Calculated properties

| Crystal | Space group | System | experimental value | Functional | Remark | Calculated energy band gap [eV] |
|---|---|---|---|---|---|---|
| W4S3Se5 | Pm | -0.8% biaxial strain in the (001) plane | - | rev-vdW-DF2 | - | 0.92 |
| MoNbSe2Te2 | P3m1, #156 | - | - | hybrid DFT (HSE06) | - | 0.00 |
| Cu4Zr2Te5S | Cm, #8 | +1.5% (001) biaxial strain | - | GW (G₀W₀@r²SCAN) | - | 0.70 |
| InB3P4 | P-4m2 | - | - | DFT (PBEsol) | - | 0.00 |
| In2Al2NAs3 | P-4m2 | - | - | hybrid DFT (HSE06) | - | 0.50 |
| Li4HF3 | Pm-3m, #221 | - | - | PBEsol+D3(BJ) | - | 6.86 |
| CsCl-type indium monoselenide | - | - | InSe (R3m): band gap 1.35 eV (at an unstated temperature, from exciton peaks in transmission) | SCAN | - | 0.00 |
| Zn2Ni12CuAg | Cmmm | -1.5% biaxial strain in the (001) plane | - | DFT (PBEsol) | - | 0.00 |
| MoWPt6Ge8 | R3, #146 | - | - | DFT (PBEsol) | - | 0.00 |
| Te2SeSO8 | Cm, #8 | uniaxial strain ∥ [100]: -2.4% | - | DD-r²SCANH | - | 5.01 |
| C4Br4S3 | P-1, #2 | external pressure of 3 GPa | - | rVV10 | - | 0.90 |
| HfPdFeGa | I-4m2, #119 | - | - | hybrid DFT (HSE06) | - | 0.00 |
| Al3Mo13 | Amm2, #38 | - | - | hybrid DFT (HSE06) | - | 0.00 |
| BaSmGe2 | Cmcm, #63 | - | - | DFT (r2SCAN) | - | 0.00 |
| CrPt4AuP | P4/mmm | on the lattice of CrPt4CoP | - | AM05 | - | 0.00 |
| PdTe2Br6 | P-1 | - | - | r²SCAN+D3(BJ) | - | 1.10 |
| Li2AgF3 | P-3m1, #164 | - | - | r²SCANh | - | 3.49 |
| Ga2Al4P3Sb3 | P-4m2, #115 | ε_biax = -3.6% in the (001) plane, all other strains zero | - | PBEsol+D3(BJ) | - | 0.26 |
| In4Ga3P3As4 | R3m, #160 | external pressure of 1.5 GPa | - | hybrid DFT (HSE06) | - | 0.87 |
| MgHgZn2Te2Se2 | P1 | - | - | DFT (PBEsol) | - | 0.78 |
| NaAuO2 | Cmcm | +2% uniaxial strain along [010] | - | HSE06@PBE | - | 2.89 |
| Ta3Pb | I-42m, #121 | -3% (110) biaxial strain | unstrained Ta3Pb (Pm-3n): band gap 0 eV (a metal, no gap) | r²SCAN+rVV10 | - | 0.00 |
| C20H28Se4 | P-1, #2 | at the lattice parameters of C20H28S4 | - | r²SCAN+D3(BJ) | doubtful: the cell isn't fully relaxed | 1.08 |
| 1T-VSe2 | P-3m1 | at 0.5 GPa | - | optB88-vdW | - | 0.00 |